Computed values

[DFT-r2SCAN] OsCs2O2F4 (space group C2/m) (remark: doubtful): conduction-band effective mass = 4.31 m0
[DFT-r2SCAN] PdTeSe (space group P21/c), -0.8% uniaxial strain along [010]: density of states N(E) averaged over approximately E_F ± 0.4 eV = 0.479 states/eV per atom
[DFT-PBEsol] CaAuGe (space group P-6m2): average volume per atom = 20.8 Å³/atom; vs experimental value: CaAuGe (Pnma): volume 20.76 Å³/atom (diffraction)
[r²SCAN+D4] CdGa2O4 (space group P-42m), +1.2% biaxial strain in the (001) plane: lowest zone-center optical phonon frequency (negative if imaginary) = 88.32 1/cm, direction-averaged optical dielectric constant = 3.570, long-wavelength index of refraction (isotropic average) = 1.889